Simulation summary

We ran r²SCAN on orthorhombic KAlO2 ((001) biaxial strain, ε = -1.6%) (remark: without LO-TO splitting) and found that its highest Γ-point phonon frequency is 938 1/cm. When tetragonal CaHfN2 (calcium hafnium nitride) [I4_1/amd, no. 141] is calculated with GGA-PBEsol (remark: without LO-TO splitting), the highest Γ-point phonon frequency is 552 1/cm. When orthorhombic Hg3ZnS2Se2 [Cmm2, no. 35] is calculated with Stillinger-Weber (force field) (remark: without LO-TO splitting), the highest Γ-point phonon frequency is 400 1/cm. We ran rVV10 on C6H7BrO3 [P1] (remark: without LO-TO splitting) and found that its highest Γ-point phonon frequency is 3111 1/cm. We ran DFT-LDA on γ-TiAl [P4/mmm] (+0.75% uniaxial strain along [110]) (remark: without LO-TO splitting) and found that its highest Γ-point phonon frequency is 320 1/cm. We ran HSE on rhombohedral intermetallic Ta4Mo [R-3m, no. 166] (remark: without LO-TO splitting) and found that its highest Γ-point phonon frequency is 221 1/cm. When monoclinic Be2Si2PAs3 [C2, no. 5] is calculated with SevenNet-l3i5 (machine-learned potential) (remark: without LO-TO splitting), the highest Γ-point phonon frequency is 556 1/cm. When CBrN [P4/nmm] (at 1 GPa) is calculated with r²SCAN+D3(BJ) (remark: without LO-TO splitting), the highest Γ-point phonon frequency is 2245 1/cm. In experiments on CBrN (Pmmn) at ambient pressure, the highest zone-centre phonon is 2190 cm⁻¹ (polycrystal, 78 K, Raman). We ran GGA-PBEsol on rutile MgF2 [P4_2/mnm, no. 136] (+3% equibiaxial strain in (110), other strain components zero) (remark: without LO-TO splitting) and found that its highest Γ-point phonon frequency is 467 1/cm. In experiments on unstrained MgF2 (rutile, P42/mnm), the highest zone-centre phonon is 511.2 cm⁻¹ (single crystal, 300 K, Raman spectroscopy). We ran vdW-DF-cx on FePd [Pm-3m] (remark: not the ground state; without LO-TO splitting) and found that its highest Γ-point phonon frequency is 180 1/cm. When Sr3Bi2O8 [R-3m] is calculated with GGA-PBEsol (remark: without LO-TO splitting), the highest Γ-point phonon frequency is 715 1/cm. We ran HSE on orthorhombic intermetallic PtCuAl2 [Cmme, no. 67] (remark: without LO-TO splitting) and found that its highest Γ-point phonon frequency is 401 1/cm. When cubic intermetallic WNiCoCu [F-43m, no. 216] is calculated with GGA-PBEsol (remark: without LO-TO splitting), the highest Γ-point phonon frequency is 250 1/cm. When trigonal Al3PAs2 [P-3m1, no. 164] is calculated with GGA-PBEsol (remark: without LO-TO splitting), the highest Γ-point phonon frequency is 313 1/cm. We ran MACE-MPA-0 (machine-learned potential) on tetragonal intermetallic ZrRuIr2 [P4/mmm, no. 123] (remark: without LO-TO splitting) and found that its highest Γ-point phonon frequency is 195 1/cm. When orthorhombic intermetallic LaIrPb2 [Cmcm, no. 63] is calculated with PET-OMat-S (machine-learned potential) (remark: without LO-TO splitting), the highest Γ-point phonon frequency is 165 1/cm.